Calculated properties

crystal	symmetry	case	theory	remark	result	experiment
Al2W3Ti3C4	P-3m1	Hf_W center (3-fold site), 16.7% Hf doping	r2SCAN	-	density of states within about 0.4 eV of the Fermi level 0.365 states/eV per atom	-
HfTe2	P-3m1	2D slab, number of layers: 1	PBE+D3(BJ)	-	density of states within about 0.2 eV of the Fermi level 0.290 states/eV per atom	-
(110) Mg2Na2SbAs surface	Pmma	9.0 Å thin film	PBE	-	ionization energy 4.0 eV	-
In2GaAs3	P3m1	(11-20) surface, 10.7 Å film	LDA	-	surface energy 0.6 J/m2	-
(010) Ta2O5 surface	Cmmm	13.0 Å thin film	WC	-	ionization energy 5.6 eV	-
(010) α-V2O5 surface	-	17.5 Å thin film	SevenNet-0+D3(BJ) (machine-learned potential)	-	surface energy 0.7 J/m2	-
LaNi2P2	I4/mmm	neutral Ni vacancy, 25-atom cell	rSCAN	-	density of states within about 0.4 eV of the Fermi level 0.422 states/eV per atom	-
WGeSi	I4mm	-	PBE	doubtful: it includes the strain energy of another functional's geometry	formation energy 0.0 eV/atom	-
(110) Heusler SnFeRu2 surface	-	8.7 Å thin film	PBEsol	-	density of states within about 0.2 eV of the Fermi level 1.043 states/eV per atom; spin polarisation near the Fermi level 23.67 %; largest spin moment on one atom 2.919 μB	-
(100) ordered AlAs0.8Sb0.2 surface	I-4m2	8.2 Å thin film	MACE-MPA-0 (machine-learned potential)	-	surface energy 0.6 J/m2	-
zircon-type YAsO4	-	-	PBEsol	-	volume 13 Å³/atom	volume = 12.40 Å³/atom (diffraction)
L12 Ru3Nb	Pm-3m	neutral H_i center, 32 atoms per supercell	PBE	-	density of states within about 0.4 eV of the Fermi level 1.058 states/eV per atom	-